First-principles data

Compound, Symmetry, System, experimental value, Functional, Remark, Mean atomic volume [Å³ per atom]
HfZrCu2Ga2, P-6m2, -, -, r2SCAN+SOC, -, 16
Ta2Nb7, C2/m, under 2 GPa pressure, -, HSE06, -, 18
MnNi5Ga4, P4/mmm, at 5 GPa, -, GGA-PBEsol, -, 12
V3In, P63/mmc, -, -, r2SCAN+rVV10, -, 15
cubic TaN, -, -, TaN (P6/mmm): volume = 11.31 Å³/atom (diffraction), LDA, -, 10
L12 TiPt3, -, -, volume = 14.80 Å³/atom (diffraction), optB88-vdW, -, 15
Rb2CdGe, Cmcm, -, -, GGA-PBEsol, -, 36
PbSnZn2Te4, P3m1, -, -, r²SCAN, -, 36
stillwellite-type SrBPO5, -, -, volume = 11.75 Å³/atom (diffraction), GGA-PBEsol, -, 12
BaSrLiRuO6, F-43m, -, -, GGA-PBEsol, -, 12
TaSe2, P-6m2, -, TaSe2 (P63/mmc): volume = 21.67 Å³/atom (diffraction), rev-vdW-DF2, -, 22
Sc3CuO, Cmcm, under 6 GPa pressure, -, MACE-MPA-0 (machine-learned potential), -, 15
Sn2Cr3S8, C2/m, -, -, GGA-PBEsol, -, 20
Cr2TaMoC4, Pmm2, under uniaxial strain of -0.75% in the [010] direction, -, GGA-PBEsol, -, 9
ordered Ca2PBr0.5I0.5, R-3m, -, -, PET-MAD-S 1.6 (machine-learned potential), -, 29
V12PbAs3, Fm-3, -, -, GGA-PBEsol, -, 13
ordered CuZn0.5Cd0.5GaS3, P1, (001)-plane biaxial strain: -1.2%, -, PET-OMAD-S (machine-learned potential), -, 19
ZnS, P63mc, -, "ZnS (10-layer polytype, P63mc): volume = 19.76 Å³/atom (diffraction)", GGA-PBEsol, -, 19
Cu2SnTe3, Cmc21, (001)-plane biaxial strain: +2%, -, r²SCAN, -, 30
Al3P2Sb, Immm, -, -, GGA-PBEsol, -, 18
Ca8Pd6CuAg, Fmm2, -3% biaxial strain in the (100) plane, -, CHGNet 0.3.0 (machine-learned potential), -, 24
MgSn5Se6, C2/m, -, -, SOGGA, -, 25
Cu2Mn2TeO6, C2/m, -, -, r²SCAN, not the ground state, 14
NaCl-type HgSe, -, under 4.5 GPa pressure, HgSe (F-43m) at ambient pressure: volume = 27.98 Å³/atom (diffraction), r²SCAN, -, 22